| crystal | space group | case | theory | remark | theoretical electronic band gap [eV] | expt. |
|---|---|---|---|---|---|---|
| β-CSi | - | -1.2% strain applied along the [110] axis | HSE06@PBE | - | 2.2 | unstrained CSi (β, sphalerite, F-43m): band gap = 2.3 eV (298 K) |
| gamma-MoC | P-6m2 | +0.75% uniaxial strain along [11-20] | DFT-LDA | - | 0.0 | unstrained MoC (phase not stated): band gap = 0 eV (a metal, no gap) |
| zinc-blende ZnS | F-43m | -1% biaxial strain in the (001) plane | GGA-PBE | - | 2.0 | unstrained ZnS (zincblende, F-43m): band gap = 3.54 eV (300 K, direct) |
| Ba2BrN | C2/m, #12 | - | HSE06@PBE | - | 2.0 | - |
| xenotime-type LuO4P | - | - | GGA-PBEsol | - | 5.9 | band gap = 8.3 eV |
| Cd3MgS4 | P-4m2, #115 | - | r2SCAN+D3(BJ) | - | 2.0 | - |
| antifluorite Na2S | Fm-3m, #225 | - | GW (G0W0@PBEsol) | - | 4.2 | - |
| Cl6Cs2Ti | Fm-3m, #225 | (001) plane strained biaxially by -0.8% | GLLB-SC | - | 3.9 | Cl6Cs2Ti (Fm-3m): optical gap = 2.54 eV (film, optical absorption onset) |
| rutile GeO2 | P42/mnm | +0.5% biaxial strain in the (001) plane | GW (G0W0@PBEsol) | - | 3.6 | unstrained GeO2 (rutile, P42/mnm): band gap = 4.68 eV |
| GaAl3N4 | I-42m | - | HSE06@PBE | - | 4.7 | Al0.75Ga0.25N (alloy, wurtzite, P63mc): band gap = 5.25 eV (film, 300 K, deep-UV photoluminescence) |
| BaTe3 | P-421m, #113 | fixed BaSe3 cell | GGA-PBEsol | doubtful: the cells may differ in a second way, such as a distortion that only some of them made, so their differences needn't come from the stated change | 0.0 | - |
| Pt2Si | I4/mmm | at 1.5 GPa | r²SCAN | - | 0.0 | - |
| AgAlS2 | P3m1 | +1.5% uniaxial strain along [0001] | GW (G0W0@PBE) | - | 2.7 | unstrained AgAlS2 (I-42d): band gap = 3.13 eV (single crystal, room-temperature gap) |
| CuAu-ordered AlAs2Ga | P-4m2, #115 | -1.2% strain applied along the [001] axis | HSE06@PBE | - | 1.7 | - |
| 2H-SnS2 | P-3m1 | -0.5% biaxial strain in the (0001) plane | PBE+D3(BJ) | - | 1.3 | unstrained SnS2 (2H, P-3m1): band gap = 2.2 eV (indirect) |
| As2Mg3 | C2/m, #12 | - | optB88-vdW | - | 0.9 | As2Mg3 (cubic, Ia-3): band gap = 2.6 eV |